First-principles data

MgMn5S3Se3 (P3m1) by MACE-MPA-0 (machine-learned potential) -> cell volume per atom 25 Å³/atom
Al4PAs3 (P-43m) by PET-OMat-S (machine-learned potential) -> softest optical mode frequency at q = 0 (negative if unstable) 97.89 cm⁻¹
PtNiGe (Pm), +1% uniaxial strain along [001] by PBEsol -> longest Pt–neighbour distance in the first coordination sphere 3.037 Å, average strain perpendicular to the loading direction -0.433 %
TiHfGe2Si2 (C2) by r2SCAN -> density of states within about 0.2 eV of the Fermi energy 0.323 states/eV per atom
TiMoS4 (P-6m2, No. 187), -0.75% [1-100] uniaxial strain by PBE+D3(BJ) -> unit-cell edge length a 3.203 Å, c lattice constant 11.86 Å, ρ 4.265 g/cm^3, mean NN distance 2.405 Å, minimum first-shell coordination distance d_min of Ti 2.403 Å, longest Ti–neighbour distance in the first coordination sphere 2.404 Å
K2Te3 (Pnma, No. 62), under +2.4% shear between [010] and [001] by PBE0 -> theoretical band gap Eg 2.1 eV
ordered Cd0.6Zn0.2Hg0.2Se0.2Te0.8 (C222, No. 21) by rSCAN (remark: doubtful: it includes the strain energy of another functional's geometry) -> ΔHf -0.5 eV/atom
LaTiO3 (P3m1) by PBE -> cell volume per atom 14 Å³/atom; vs measured: LaTiO3 (Pm-3m): volume 12.05 Å³/atom (diffraction)
VPtSe4 (P2/m, No. 10) by PBE+D3(BJ) -> cell volume per atom 20 Å³/atom
B2 MgAg, under an applied pressure of 16 GPa by PBEsol -> theoretical band gap Eg 0.0 eV; vs measured: MgAg (Pm-3m) at ambient pressure: band gap 0 eV (metallic, no gap)
CuCrO2 (C2/m, No. 12), +0.5% (001) biaxial strain by mBJ -> theoretical band gap Eg 1.9 eV; vs measured: unstrained CuCrO2 (R-3m): band gap 3.2 eV
wurtzite BP (P63mc) by vdW-DF-C09 -> C33 447.6 GPa, C44 128.7 GPa, νH 0.139, hardness (Vickers, empirical estimate) 23.66 GPa, longitudinal wave speed cL in a polycrystal 11.32 km/s, polycrystalline shear wave velocity 7.331 km/s; vs measured: BP (F-43m): Poisson's ratio 0.19, Vickers hardness 28 GPa (polycrystal, load 10 N, Vickers microhardness)
WC-type VN by r2SCAN (remark: doubtful) -> density of states within about 0.2 eV of the Fermi energy 0.121 states/eV per atom
CaSeS (Cc, No. 9) by LDA (remark: doubtful) -> me* 0.17 m_0
ordered Zr0.5Ti0.5Si2 (F222, No. 22), +1% [001] uniaxial strain by PET-MAD-S 1.6 (machine-learned potential) -> strain-induced change in total energy 1.198 meV/atom, uniaxial stress σ (positive in tension) 2.525 GPa
ordered NbAs0.25P0.75 (Pmm2, No. 25) by r2SCAN+rVV10 (remark: doubtful: it includes the strain energy of another functional's geometry) -> ΔHf -1.0 eV/atom
NbC2 (P6/mmm, No. 191) by PBEsol -> ρλ perpendicular to the c-axis 4.312 10⁻¹⁶ Ω m², c-axis resistivity–mean free path product 4.009 10⁻¹⁶ Ω m²
MnRuAs (P-62m, No. 189), +1.5% (0001) biaxial strain by LAK -> magnetic moment 1.5 Bohr magnetons per atom; vs measured: unstrained MnRuAs (Fe2P type, P-62m): saturation moment per atom 1.3 μB
HfNbV2Se8 (P2/m) by revPBE (remark: doubtful: it includes the strain energy of another functional's geometry) -> ΔHf -0.6 eV/atom
Al2PAs (R3m), +1.5% uniaxial strain along [11-20], other dimensions held by PBE -> theoretical smallest valence-to-conduction band gap at the same k-point 1.956 eV
ordered Ge1.5Si1.5N4 (C2, No. 5), -1.2% [001] uniaxial strain by PBE (remark: doubtful) -> hole effective mass mh* harmonically averaged over directions 1.361 m_0
Nb3Mo3Al2 (Pmm2, No. 25) by r2SCAN -> density of states within about 0.2 eV of the Fermi energy 0.874 states/eV per atom
ordered Al0.5InGa0.5NAs (P2, No. 3), +0.8% [010] uniaxial strain by MACE-MPA-0 (machine-learned potential) -> cell volume per atom 19 Å³/atom
MgAl (P2/m, No. 10), +1% strain along the [001] axis, no transverse cell relaxation by MEAM (force field) -> strain-induced change in total energy 0.537 meV/atom, uniaxial stress σ (positive in tension) 0.857 GPa
ordered AlP0.75As0.25 (Cm, No. 8) by RPBE -> cell volume per atom 22 Å³/atom
ordered In0.5Ga0.5S0.25Se0.75 (P3m1, No. 156), -2% (0001) biaxial strain by HSE06 -> theoretical band gap Eg 1.8 eV
TaWMoP3 (Cm) by PET-MAD-S 1.6 (machine-learned potential) -> softest optical mode frequency at q = 0 (negative if unstable) 121.8 cm⁻¹
LaScIn6 (P4/mmm, No. 123), +3.6% (001) biaxial strain by PBEsol -> εzz (z normal to the (001) plane) -2.761 %
Zn2SeTe (P3m1) by GLLB-SC -> me* 0.11 m_0
VOCl, sheet, -2% in-plane biaxial strain by r2SCAN -> maximum spin magnetic moment on a single atom 1.875 μB, strain-induced change in total energy 8.976 meV/atom, average in-plane stress (tensile positive) -3.250 N/m
ZrTiS4 (P-3m1), +3.6% shear strain between [0001] and [1-100] by HSE06 (remark: doubtful: the step to a band edge, which was taken from another method's bands, may not hold here) -> theoretical smallest valence-to-conduction band gap at the same k-point 1.037 eV
LaZnSbSe (P4/nmm, No. 129) by r2SCAN -> ΔHf -1.1 eV/atom